DFT results

- RhCuAl4 (P4/mmm): LDA calculated band gap Eg 0.00 eV
- Ba2HfZrO6 (P4/mmm): GGA-PBEsol calculated band gap Eg 3.29 eV
- GeSi7 (R3m), -2.25% biaxial strain in the (0001) plane: GGA-PBE calculated band gap Eg 0.31 eV
- rutile MgF2 (P42/mnm), started as Pnnm: PBE0 calculated band gap Eg 9.86 eV [experiment: band gap 12.0 eV]
- NiAs2 (C2/c): r2SCANh (remark: doubtful: the k-points may have missed a band edge, or a crossing of bands) calculated band gap Eg 1.03 eV [experiment: NiAs2 (β, rammelsbergite, marcasite type, Pnnm): band gap 0.05 eV (ceramic, thermal gap, approximate, from data at 400-500 K, resistivity vs temperature)]
- MnTe (Fm-3m, no. 225), magnetic moments reversed on every other (001) plane: TPSS calculated band gap Eg 0.00 eV [experiment: MnTe (P63/mmc): band gap 1.27 eV]
- In₂PBr, two-dimensional crystal, both in-plane lattice constants changed by -1.2%: GLLB-SC (remark: doubtful: the k-points may have missed a band edge, or a crossing of bands) calculated band gap Eg 0.51 eV
- Si₄Ge₃C (P-43m, no. 215), biaxially strained by +3% in the (111) plane: GGA-PBEsol calculated band gap Eg 0.00 eV
- Ga6TeSe2S3, sheet, +1.6% uniaxial strain along a shortest lattice vector: LDA calculated band gap Eg 1.58 eV
- SnPb₂S₃ (I4/mmm, no. 139), uniaxially strained by +0.75% along [001]: SCAN (remark: doubtful: the gap is so narrow that the bands may be crossed or inverted) calculated band gap Eg 0.14 eV
- ZrS₂ (Fm-3m, no. 225): LDA calculated band gap Eg 0.00 eV [experiment: ZrS2 (P-3m1): band gap 1.78 eV (single crystal, optical absorption)]
- TaMoS₄, two-dimensional crystal: LDA calculated band gap Eg 0.00 eV
- C49 TiSi2 (Cmcm), +1.5% biaxial strain in the (010) plane: GGA-PBE calculated band gap Eg 0.00 eV [experiment: unstrained TiSi2 (C49, Cmcm): band gap 0 eV (metallic, no gap)]
- Cu₂InGaO₄ (C2/m, no. 12), +2% uniaxial deformation along [001], cell otherwise fixed: r2SCANh+D4 calculated band gap Eg 1.53 eV
- NdC₃O₆H₃ (R3m, no. 160): HSE calculated band gap Eg 0.00 eV
- Y₃ScIn₂N₆ (Pmmm, no. 47), biaxially strained by +1% in the (001) plane: HSE calculated band gap Eg 1.31 eV
- Li₂HOCl (Pnma, no. 62): PBE0@PBE calculated band gap Eg 7.63 eV
- RbV₂O₅ (Pmmn, no. 59): r²SCAN calculated band gap Eg 0.55 eV
- HfZrO₄ (P-4m2, no. 115): GW (G₀W₀@LDA) calculated band gap Eg 6.08 eV
- WTa₃S₃Se₅ (Pm, no. 6): vdW-DF calculated band gap Eg 0.00 eV
- Mg₆SnZnSe₈ (C2/m, no. 12), biaxially strained by -1% in the (001) plane: HSE06@PBE calculated band gap Eg 0.76 eV
- InAlPSb (Pmm2, no. 25), +2.25% uniaxial deformation along [100], cell otherwise fixed: GGA-PBEsol calculated band gap Eg 0.34 eV
- Li₂NbBiO₆ (R-3, no. 148), biaxially strained by +2.25% in the (0001) plane: HSE06@PBE calculated band gap Eg 2.57 eV
- RuNb3O8 (Immm): SCAN calculated band gap Eg 0.00 eV